Simulation summary

- ordered TiS1.5Se0.5, 2D sheet: DFT (LDA) (remark: doubtful) work function 5.83 eV
- boron nitride (BN) in P-6m2, +2.25% shear strain between [1-100] and [0001]: rev-vdW-DF2 (remark: doubtful: differences from other cells or methods may come from unequal k-meshes, smearings or other settings; without LO-TO splitting) highest phonon wavenumber at q = 0 (without LO–TO splitting) 1345 cm-1; vs lab value: unstrained BN (hexagonal, AA' stacking, P63/mmc): highest zone-centre phonon 1366 cm⁻¹ (Raman spectroscopy)